{"formula": "amorphous In-Ga-Zn-O (In:Ga:Zn = 3:1:2)", "case": "O atom (bonded to 1 In, 2 Ga and 1 Zn at 1.86 to 2.19 Å), quenched structure 1, no defects", "xc": "DFT (r2SCAN)", "remark": "such values missed their lab check; a learned potential made the glass; the sign means little, as η is near 1", "quadrupole coupling C_Q of ¹⁷O [MHz]": 3.19, "field-gradient asymmetry η": 0.99}
{"formula": "the gas-phase dissociation BCl3(NCMe) → BCl3 + MeCN", "case": "NCMe: acetonitrile", "xc": "B2GP-PLYP-D3(BJ)//ωB97X-D3(BJ)", "remark": "not checked against measurements", "bond dissociation energy at 0 K [eV]": 0.33}
{"formula": "gas-phase reaction Zr(NMe2)(OH)3 → Zr(NMe2)(OH)2 + OH", "xc": "a collision-limit estimate on CCSD(T)//PBE0-D3(BJ)", "remark": "not checked against measurements", "log10 of an upper bound on the high-pressure rate constant in s⁻¹ (200 °C)": -39.9, "log10 of an upper bound on the high-pressure rate constant in s⁻¹ (300 °C)": -30.1, "log10 of an upper bound on the high-pressure rate constant in s⁻¹ (400 °C)": -23.1}
{"formula": "pristine NiAl(110)", "case": "C atom (bonded to H, 2 C and Mg; one of 5 alike) of intact adsorbed MgCp2, coverage 1.08 × 10¹⁴ cm⁻²", "xc": "r2SCAN+rVV10", "remark": "partly dissociated, with a bond stretched by over 18%", "bond length C-H [Å]": 1.08, "shortest bond length C-C [Å]": 1.41, "longest bond length C-C [Å]": 1.42, "bond length C-Mg [Å]": 2.40, "height above the adsorbate-free surface's top heavy atom [Å]": 3.9}
{"formula": "gas-phase ion-pair formation e⁻ + InMe3(C2H4) → InMe2(C2H4)⁺ + CH3⁻ + e⁻", "xc": "CCSD(T)//ωB97X-D3(BJ)", "remark": "not checked against measurements", "thermochemical threshold energy at 0 K [eV]": 8.15}
{"formula": "gaseous tin tetrachloride (SnCl4)", "case": "Sn atom (bonded to 4 Cl), one molecule in free space", "xc": "r2SCAN ΔSCF on r2SCAN+rVV10 geometries", "core-level Sn 3d5/2 binding-energy shift (relative to Sn bonded to 4 C in gaseous SnMe4) [eV]": 3.72, "initial-state part of the Sn 3d5/2 shift (relative to Sn bonded to 4 C in gaseous SnMe4) [eV]": 3.60, "final-state (screening) part of the Sn 3d5/2 shift (relative to Sn bonded to 4 C in gaseous SnMe4) [eV]": 0.12}
{"formula": "Co2 cluster on Co(0001)", "case": "putative global minimum, unreacted with the surface", "xc": "RPBE", "remark": "the same calculation in r2SCAN+rVV10 missed its lab check", "binding energy per atom against isolated adatoms (positive if bound) [eV]": 0.08, "energy to detach one atom as an isolated adatom [eV]": 0.16, "energy per atom relative to the bulk metal [eV]": 0.91, "binding energy per atom against free atoms (positive if bound) [eV]": 3.44}
{"formula": "Nb3Cl8 (triniobium octachloride)", "sg": "P-3m1, No. 164", "xc": "r2SCAN+rVV10//rev-vdW-DF2", "remark": "open d shells are described poorly without a U; on a k-mesh that can miss the band edges", "calculated band gap [eV]": 0.5, "observed": "optical gap = 1.12 eV (100 nm, optical absorption peak)"}